Calculated properties

Compound; Space group; Case; Theory; Bulk modulus [GPa]; experimental value
galena (lead sulfide); -; at 4 gigapascals; WC; 80; PbS (galena, Fm-3m) at ambient pressure: bulk modulus = 52.88 GPa (298 K)
TaScBa2O6; P4/mmm, No. 123; -; SevenNet-l3i5 (machine-learned potential); 141; -
wurtzite InAs; P63mc; -; PBE+D3; 53; InAs (F-43m): bulk modulus = 58 GPa
B2 ZnTi; Pm-3m, No. 221; -; MACE-MPA-0 (machine-learned potential); 107; -
TlPbI3 (thallium lead iodide); Pm-3m, No. 221; -; PET-MAD-S 1.6 (machine-learned potential); 17; -
trigonal Te; P3221; -; PBEsol; 37; bulk modulus = 23 GPa (298 K, isothermal)
ordered Ca0.5Sr0.5GeO3; P4/mmm, No. 123; -; SevenNet-0 (machine-learned potential); 167; -
half-Heusler yttrium palladium bismuthide; F-43m, No. 216; -; PET-MAD-S 1.6 (machine-learned potential); 85; -
In2AlSb3; P3m1; -; PBEsol; 46; -
B2 NiMn; Pm-3m, No. 221; -; PBE; 148; -
HgBaS2; R-3m, No. 166; -; PBEsol; 28; -
diamond-cubic germanium; -; -; r2SCAN; 74; bulk modulus = 77.2 GPa